DFT results

Within HSE06, TiSn2PtS8 in Cm is found to have a theoretical VBM–CBM gap of 0.55 eV. Within GGA-PBEsol, ordered Ta₀.₅Nb₀.₅C in No. 12 is found to have a formation energy from the elements of -0.66 eV atom⁻¹. ordered Ge₀.₃₇₅Sn₀.₃₇₅Si₀.₂₅ in No. 8 was studied in HSE06, where its theoretical VBM–CBM gap equals 0.71 eV. Within r²SCAN, Ba₃HfMn₂O₉ in No. 156 is found to have a magnetization M of 0.00 μ_B/atom. CdGaPSe in No. 160 was studied in PET-OMat-S (machine-learned potential), where its elastic constant C44 equals 25.00 GPa, its ν (Hill average) equals 0.282, its speed of sound (longitudinal, polycrystalline) equals 4.393 km s⁻¹, its transverse sound velocity vt of the polycrystalline aggregate equals 2.421 km s⁻¹ and its Debye characteristic temperature from elastic data equals 275.3 K. Sc₄CSeS₂ in No. 74 (Imma chemical order, 46% hetero-pairs) was studied in BEEF-vdW, where its density of states within about 0.4 eV of the Fermi energy equals 0.350 states/eV per atom. RbLiSe in No. 129 was studied in rev-vdW-DF2, where its average volume per atom equals 26.8 Å^3/atom. Sn₂HfSe₅S in No. 8 was studied in r2SCAN+rVV10, where its average electron effective mass equals 0.84 m_e. MoAlGe in No. 107 was studied in HSE06, where its elastic constant C13 equals 99.52 GPa, its elastic constant C33 equals 311.9 GPa, its elastic constant C44 equals 163.9 GPa and its ν (Hill average) equals 0.251. Li₂HgSiS₂Se₂ in No. 42 was studied in GGA-PBEsol (remark: doubtful), where its direction-averaged hole mass mh (harmonic mean) equals 0.973 m_e. Within PET-MAD-S 1.6 (machine-learned potential), Be₃Hg₂S₃Te₂ in No. 119 is found to have an elastic constant C44 of 32.93 GPa, a ν (Hill average) of 0.311, a speed of sound (longitudinal, polycrystalline) of 4.102 km s⁻¹, a transverse sound velocity vt of the polycrystalline aggregate of 2.146 km s⁻¹ and a Debye characteristic temperature from elastic data of 256.1 K. When unstrained LaCuO3 (R-3c) is measured, the volume is 11.54 Å³/atom (diffraction). LaCuO3 in R-3c (-0.5% biaxial strain in the (0001) plane) was studied in vdW-DF-cx, where its average volume per atom equals 11.4 Å^3/atom. Pb₄Cd₂Se₅Te in No. 164 was studied in HSE06, where its incompressibility equals 54 GPa. Within r²SCAN, Y₃Rh₂NiIn₃ in No. 189 (remark: doubtful) is found to have a density of states within about 0.2 eV of the Fermi energy of 0.541 states/eV per atom. chalcopyrite ZnSnP₂ ((110)-plane biaxial strain: +1%) was studied in PBEsol+D3, where its E(ε) − E(0) equals 2.280 meV atom⁻¹ and its direction-averaged in-plane stress σip (positive for tension) equals 1.598 GPa. Within r2SCAN+rVV10, Ta3NbW2Ru2 in Pmm2 is found to have an average volume per atom of 16.2 Å^3/atom.